{"formula": "B2 Ba2 Ca1 O6", "sg": "C2/m, monoclinic", "xc": "r²SCAN", "cell volume per atom [Å^3/atom]": 14, "lab value": "volume 13.76 Å³/atom (diffraction)"}
{"formula": "O2 Sb2 Se3 Sr2", "sg": "C2/m, monoclinic", "xc": "r²SCAN", "ΔE_f [eV per atom]": -1.7}
{"formula": "Nb5Ni4P4", "sg": "I4/m", "xc": "r²SCAN", "cell volume per atom [Å^3/atom]": 13}
{"formula": "WZ indium(III) phosphide", "case": "(10-10) surface plane, terminated by InP over InP", "xc": "r2SCAN+rVV10", "E_surf [J/m²]": 0.8, "lab value": "InP (F-43m): surface energy 0.86 J/m² (single crystal, (110) face, indentation bend fracture)"}
{"formula": "Mg12 Sr2 Zn7", "sg": "P-6, hexagonal", "case": "neutral Vac_Zn center, Wyckoff 1e, x = 2/3, y = 1/3, z = 0, Zn-rich chemical potentials", "xc": "r²SCAN", "unrelaxed defect formation energy [eV]": 0.52}
{"formula": "ε-Cu3Sn", "sg": "Pmmn, orthorhombic", "case": "isolated Si impurity", "xc": "r²SCAN", "remark": "it replaces Sn", "E_sol at the solubility limit [eV]": 0.36, "volume change [Å³ per solute atom]": -8.8}
{"formula": "wurtzite aluminum nitride", "case": "(Vac_N–Sc_Al) defect complex", "xc": "HSE", "association energy ((Sc_Al-Vac_N)••• formed from Sc_Al× + Vac_N•••, positive if bound) [eV]": 0.25, "association energy ((Sc_Al-Vac_N)•• formed from Sc_Al× + Vac_N••, positive if bound) [eV]": 0.50, "association energy ((Sc_Al-Vac_N)• formed from Sc_Al× + Vac_N•, positive if bound) [eV]": 0.42, "association energy ((Sc_Al-Vac_N)× formed from Sc_Al× + Vac_N×, positive if bound) [eV]": 1.03, "association energy ((Sc_Al-Vac_N)′ formed from Sc_Al× + Vac_N′, positive if bound) [eV]": 1.57, "association energy ((Sc_Al-Vac_N)′′ formed from Sc_Al× + Vac_N′′, positive if bound) [eV]": 1.83}
{"formula": "CdSnSCl2", "sg": "Cmcm", "xc": "r2SCAN+rVV10", "electron affinity of the monolayer [eV]": 3.02, "overall nucleus-to-nucleus thickness of the 2D sheet [Å]": 4.85, "interlayer spacing in the crystal [Å]": 6.48, "closest atomic contact between neighboring layers [Å]": 3.46}
{"formula": "Ba3 Sb1", "sg": "P21/m, monoclinic", "xc": "r2SCAN+rVV10", "overall nucleus-to-nucleus thickness of the 2D sheet [Å]": 7.88, "interlayer spacing in the crystal [Å]": 11.20, "closest atomic contact between neighboring layers [Å]": 4.59}
{"formula": "Ti4AlC3", "sg": "P63/mmc", "xc": "r²SCAN", "cell volume per atom [Å^3/atom]": 12}
{"formula": "Al2 Tb3", "sg": "P42/mnm, tetragonal", "case": "(101) surface plane, terminated by Tb over Al", "xc": "r²SCAN", "E_surf [J/m²]": 1.1}
{"formula": "Ca2Cu6P5", "sg": "I4/mmm", "xc": "r²SCAN", "P–P nearest-neighbor distance [Å]": 2.25, "shortest Cu–P distance [Å]": 2.36, "shortest Ca–P distance [Å]": 3.01}
{"formula": "CuAlTe2", "sg": "I-42d", "case": "Mg on Cu's site, in the growth that favours it most", "xc": "r2SCAN+rVV10 with HSE06 band edges", "defect formation enthalpy with the Fermi energy at midgap [eV]": 1.02}
{"formula": "beta-gallia", "sg": "C2/m, monoclinic", "case": "(Si_Ga–Ge_Ga) defect complex", "xc": "HSE", "association energy (Fermi level at the host's own trapped hole's level, positive if bound) [eV]": -0.36, "association energy (E_F = E_v + E_g/2, positive if bound) [eV]": -0.36, "association energy (n-type limit, E_F = E_c, positive if bound) [eV]": -0.36, "association energy (neutral pair from neutral constituents, positive if bound) [eV]": -0.36}
{"formula": "Ba2FeNi2N2", "sg": "Cmce", "case": "(110) surface, ending in half a plane of Fe over N", "xc": "r²SCAN", "directionally averaged tensile surface stress [N/m]": 0.4}
{"formula": "Be1 Cd1 P4 Si2", "sg": "I-4, tetragonal", "case": "(001) surface plane, terminated by a half-occupied layer of P over BeSi, from the bulk band edges", "xc": "r²SCAN", "ionization potential (IP) [eV]": 6.1}
{"formula": "Y4Si2O7S3", "sg": "I41/amd", "case": "P on Si's site", "xc": "r2SCAN with HSE06 band edges", "(+/-) CTL above the VBM [eV]": 2.83, "(+/-) CTL below the CBM [eV]": 0.70}
{"formula": "Ag6 Cr1 O8 Si1", "sg": "I41/amd, tetragonal", "case": "(101) surface plane, terminated by O over 2 Ag, 2 O, AgSiO (out of AgSiO2) and 2 Ag", "xc": "r²SCAN", "WF [eV]": 5.3}
{"formula": "ZB gallium(III) arsenide", "case": "(Vac_As–Zn_Ga) defect complex", "xc": "r²SCAN", "metastable (2+/+) CTL above the VBM [eV]": 0.23, "metastable (+/0) CTL above the VBM [eV]": -0.09, "metastable (0/-) CTL above the VBM [eV]": 0.86}
{"formula": "O8 Sc2 V3", "sg": "P-1, triclinic", "case": "(01-1) surface plane, terminated by O over O and ScV, from the bulk band edges", "xc": "r2SCAN+U", "ionization potential (IP) [eV]": 5.2}
{"formula": "Pb2O3", "sg": "P21/c", "case": "(001) surface, ending in Pb (out of PbO) over O, O (out of PbO), Pb, O, O, Pb, PbO, O, O, PbO and Pb, from the bulk band edges", "xc": "r²SCAN", "electron affinity (EA) [eV]": 4.1}
{"formula": "Ba2 Ir3 O9", "sg": "I23, cubic", "case": "(111) surface plane, terminated by 3 O over Ir3O6", "xc": "r²SCAN", "WF [eV]": 4.8}
{"formula": "delafossite copper(I) aluminate", "sg": "R-3m, rhombohedral", "case": "Al_Cu center", "xc": "r2SCAN with HSE06 band edges", "(2+/+) CTL above the VBM [eV]": 1.06, "(2+/+) CTL below the CBM [eV]": 2.42, "(+/0) CTL above the VBM [eV]": 1.82, "(+/0) CTL below the CBM [eV]": 1.66, "(0/-) CTL above the VBM [eV]": 3.06, "(0/-) CTL below the CBM [eV]": 0.42}
{"formula": "defect chalcopyrite HgAl2Se4", "case": "Vac_Se center", "xc": "r2SCAN with HSE06 band edges", "zero-phonon line for hole capture in charge state -1 [eV]": 2.15, "reorganisation energy λ for hole capture by a centre of charge -1 [eV]": 0.46, "average phonon energy for hole capture in charge state -1 [meV]": 26, "Huang–Rhys factor (lower bound) for hole capture in the -1 charge state": 17.8, "classical hole capture barrier (q = -1) [eV]": 1.53, "photoluminescence peak energy for radiative recombination of a valence-band hole with the defect in charge state -1 [eV]": 1.69}
{"formula": "K2 Na1 O3 Tl1", "sg": "P21/c, monoclinic", "case": "(001) surface plane, terminated by 2 O over NaTl", "xc": "r²SCAN", "energy of occupied surface states above the valence band maximum [eV]": 0.27, "directionally averaged tensile surface stress [N/m]": 0.1}
{"formula": "Ruddlesden-Popper strontium orthostannate", "sg": "I4/mmm, tetragonal", "case": "(001) surface plane, terminated by O over Sr, from the bulk band edges", "xc": "HSE", "electron affinity (EA) [eV]": 0.8}
{"formula": "La1 Mg4 Rh1", "sg": "Pmma, orthorhombic", "case": "(100) surface plane, terminated by a half-occupied layer of Mg over Mg and LaMgRh", "xc": "r²SCAN", "E_surf [J/m²]": 0.9}
{"formula": "Ru2MnAl", "sg": "Fm-3m", "case": "(111) surface, ending in half a plane of Mn over Ru", "xc": "r²SCAN", "displacement of surface manganese atoms away from the middle of the slab [Å]": -0.05}
{"formula": "C2H10N2O6P2Zn2", "sg": "P21/c, monoclinic", "case": "F_O center, site multiplicity 4, Wyckoff letter e, coordinates 0.43 0.73 0.2", "xc": "r2SCAN+rVV10 with HSE06 band edges", "(+/-) CTL above the VBM [eV]": 4.05, "(+/-) CTL below the CBM [eV]": 3.04}
{"formula": "Ca3MnFe2O8", "sg": "P21", "case": "(100) surface, ending in 2 O over O, from the bulk band edges", "xc": "r2SCAN+U", "ionization potential (IP) [eV]": 6.3}
{"formula": "CdI2-type nickel dioxide", "case": "Li_i center, chemical potentials set by the host's decomposition products", "xc": "r2SCAN+rVV10 with HSE06 band edges", "defect formation enthalpy with the Fermi energy at midgap [eV]": -0.20}
{"formula": "Ag1 F11 Pd1 Zr2", "sg": "C2/m, monoclinic", "xc": "r²SCAN", "net magnetization [μ_B/atom]": 0.0}